DFT results

sulvanite-type copper niobium selenide by r2SCANh => calculated minimum direct energy gap 2.66 eV [experiment: smallest direct gap = 2.45 eV (powder, optical absorption)]
pyrope (Mg3Al2Si3O12), on the r2SCAN structure by PBE0 => calculated minimum direct energy gap 7.86 eV [experiment: band gap = 8.7 eV (pyrope, 300 K, normal-incidence specular reflectance)]
Nowotny–Juza lithium zinc phosphide, on the r2SCAN structure by G₀W₀@r2SCAN => calculated minimum direct energy gap 2.65 eV
zincblende zinc selenide in F-43m, on the r2SCAN structure by B3LYP => calculated minimum direct energy gap 2.63 eV [experiment: band gap = 2.82 eV (zincblende, 0 K)]
chalcopyrite ZnSnAs2 in I-42d, on the r2SCAN+rVV10 structure by r2SCAN0 => calculated minimum direct energy gap 1.55 eV [experiment: band gap = 0.7 eV]
AuTeI in P21/c, on the r2SCAN+rVV10 structure by CAM-B3LYP => calculated minimum direct energy gap 3.66 eV [experiment: optical gap = 0.9 eV (approximate value, spectral reflectance)]
cubic titanium tetrabromide by r2SCANh => calculated minimum direct energy gap 3.82 eV
β-Ga2Se3 in Cc by HSE06 => calculated minimum direct energy gap 2.11 eV [experiment: band gap = 2.28 eV (optical absorption edge)]
CdCl2-type cobalt chloride in R-3m, on the r2SCAN+U+rVV10 structure by PBE0 => calculated minimum direct energy gap 5.02 eV [experiment: optical gap = 3.35 eV (single crystal, charge-transfer absorption edge)]
rhombohedral CsGeCl3 in R3m, on the r2SCAN+rVV10 structure by an optimally tuned hybrid with spin-orbit coupling => calculated minimum direct energy gap 3.33 eV
BaEr2ZnO5 in Pnma by r2SCANh (remark: 4f levels left out) => calculated minimum direct energy gap 4.52 eV
KSbSe2 in P-1 by HSE06+D3 => calculated minimum direct energy gap 2.05 eV